DFT results

| formula | symmetry | system | theory | remark | result | lab value |
|---|---|---|---|---|---|---|
| MgBeSn2P4 | I-4 | - | PET-OMAD-S (machine-learned potential) | without LO-TO splitting | highest zone-center phonon frequency 544 cm-1 | - |
| Li2PdSb | F-43m | - | rev-vdW-DF2 | - | density of states within about 0.2 eV of the Fermi level 0.330 states/eV per atom; mean Fermi velocity 7.754 10⁵ m/s | - |
| InGaSSe2 | Cc | -1.5% isotropic strain within the (010) plane | HISS | - | calculated band gap 2.53 eV | - |
| Ta2NbIrNi2 | I4mm | - | PBEsol | - | longitudinal speed of sound in a polycrystal 4.840 km/s; transverse speed of sound in a polycrystal 2.298 km/s; elastic Debye temperature 315.7 K | - |
| ZnGa2STe2Se | P1 | - | r2SCAN | - | highest zone-centre vibration of the computed cell 318.0 cm⁻¹; energy of mixing from ZnGa2SSe3 and ZnGa2STe3 in the P1 structure 13.71 meV/atom | - |
| K3RbCl4F4 | Amm2 | - | r2SCAN | - | mean electronic relative permittivity 2.504; long-wavelength refractive index (mean over directions) 1.582 | - |
| ScAuS2 | R3m | - | HSE06 | - | density 6.147 g/cm³; mean distance to the nearest neighbour 2.463 Å; lattice constant a 3.750 Å; lattice constant c 20.36 Å; shortest distance from Au to another atom 2.338 Å | - |
| CdGaAlSSe3 | P1 | - | SevenNet-0 (machine-learned potential) | without LO-TO splitting | highest zone-center phonon frequency 383 cm-1 | - |
| Ag2Ni3In | R-3m | - | r2SCAN | - | volume 14.6 Å³/atom | - |
| In5AlNP5 | Cm | - | PBEsol | - | elastic Debye temperature 317.4 K | - |
| MgZn2Te3 | Imm2 | - | HSE06 | - | lowest optical phonon at the zone centre (negative if imaginary) 54.76 cm⁻¹ | - |
| Ti2Cd | C2/m | - | MS-B86bl | - | volume 18.2 Å³/atom | Ti2Cd (I4/mmm): volume 18.36 Å³/atom (diffraction) |